Computed values

* tetragonal aluminum arsenate (I4̄): DFT (r2SCAN) ordinary refractive index 1.513, refractive index for light polarized along the c axis 1.520; vs lab value: AlAsO4 (alarsite, P3121): refractive index = 1.596 (at 589 nm, in the basal plane); AlAsO4 (alloy, P42/mnm): refractive index = 1.95 (at 589 nm, along c)